Within hybrid DFT (HSE06), Gd2O3 (space group Ia-3) is found to have a calculated minimum direct energy gap of 5.18 eV and a calculated band-gap energy (incl. SOC) of 5.12 eV. Experimentally, Gd2O3 (Ia-3) has a band gap of 5.3 eV (bixbyite). Experimentally, Gd2O3 (C2/m) has an optical gap of 5.1 eV (roughly, at an unstated temperature, by electron energy-loss spectroscopy, on a thinned polycrystal).
Hydrogen at an interstitial site in C1 Fe12 N2 (space group C2/c, No. 15) was studied in DFT (r2SCAN), where its binding energy of an extra hydrogen atom to the host lattice equals -0.24 eV, its partial atomic volume of a single added H atom equals 0.9 Å³, its difference in total cell magnetic moment (with minus without one interstitial H atom) equals -0.39 μ_B and its net moment loss −ΔM on addition of one H atom equals 0.39 μ_B.
As2 Ge1 O7 (space group P2₁, No. 4) was studied in DFT (r2SCAN), where its E_form equals -1.38 eV per atom.
F3 K1 O1 Sn1 (space group Pnma, No. 62) was studied in an optimally tuned hybrid (PBE-based, with a spin-orbit correction), where its calculated energy difference ΔEg between the smallest direct and fundamental band gaps using the optimally tuned (OT) hybrid equals 0.00 eV.